Calculated properties

DFT (r2SCAN) predicts that InScB2Sb4 (space group I-42m) has a volume of 24.7 Å³ per atom.
MACE-MPA-0 (machine-learned potential) predicts that Mg4NbS3O2 (space group Cm) has a volume of 15.0 Å³ per atom.
PET-MAD-S 1.6 (machine-learned potential) predicts that HfNbCS (space group P6̄m2) has a volume of 14.4 Å³ per atom.
GFN1-xTB (tight binding) predicts that Ge₃Si (space group Pmma) has a volume of 23.7 Å³ per atom.
DFT (r2SCAN) gives Zr₆WPt intermetallic (space group I4/mmm) a volume of 20.7 Å³ per atom.
r²SCAN+rVV10 gives Y₂IrSi₂ (yttrium iridium silicide) (space group P4/mbm) a volume of 18.8 Å³ per atom.
DFT-PBEsol predicts that Al2InP3 (space group P3m1) has a volume of 22.0 Å³ per atom.
PET-OMAD-S (machine-learned potential) gives CsCl-type RhIn (space group Pm3̄m) a volume of 16.2 Å³ per atom. Experiment gives it a volume of 16.32 Å³/atom (diffraction).
vdW-DF3-opt2 predicts that HfSiO4 (space group I41/amd) has a volume of 10.8 Å³ per atom. Experimentally, HfSiO4 (I41/amd) has a volume of 10.73 Å³/atom (diffraction).
DFT (LDA) predicts that HgF (mercury fluoride) (space group I4/mmm) (external pressure of 4 GPa) (remark: doubtful: it relaxed to a cell whose proportions differ from the given one's by over 8%) has a volume of 15.3 Å³ per atom. Experimentally, HgF (I4/mmm) at ambient pressure has a volume of 18.25 Å³/atom (diffraction).
DFT-PBEsol gives Cd₂Hg₃STe₄ (space group Cm) (-1.6% axial strain in the [010] direction) a volume of 32.1 Å³ per atom.
rVV10 gives Sn₄Te₅Se₃ (space group P3m1) a volume of 30.3 Å³ per atom.